Computed values

## MnFe2Co in P2/m
r2SCAN meta-GGA results
magnetization M: 2.59 μ_B/atom

## RbK2Mn2F7 in I4/mmm, ε_biax = +1.5% in the (001) plane
r2SCAN meta-GGA results
remark: not the ground state
magnetization M: 0.83 μ_B/atom

## MgMn$_2$Se$_4$ in Fd-3m, moments aligned ferromagnetically
WC results
magnetization M: 0.62 μ_B/atom

## spinel CdCr$_2$S$_4$
PBE+U results
magnetization M: 0.86 μ_B/atom
experimental value: saturation moment per atom 0.8286 μB (single crystal, 4.5 K, SQUID magnetometry at 1 T)

## FeNi$_3$B$_3$ in Cc, -1.6% (001) biaxial strain
GGA-PBE results
magnetization M: 0.17 μ_B/atom

## WReS$_4$ in P-6m2, external pressure of 6 GPa
optB88-vdW results
magnetization M: 0.00 μ_B/atom

## MoVS2Se2 in P3m1
optB88-vdW results
magnetization M: 0.13 μ_B/atom

## SbFeO2F2 in C2/c
PBE+U results
magnetization M: 0.00 μ_B/atom

## Pb$_5$HfMn$_4$O$_{15}$ in Cmm2
PBE+U results
magnetization M: 0.49 μ_B/atom

## BaSrRu$_2$O$_6$ in Fm-3m, -1% (111) biaxial strain
DFT-LDA results
magnetization M: 0.20 μ_B/atom

## CoPtNi$_2$ in P2/m
LDA (VWN) results
magnetization M: 0.84 μ_B/atom

## ErGa$_3$ in Pm-3m
AM05+U results
magnetization M: 0.75 μ_B/atom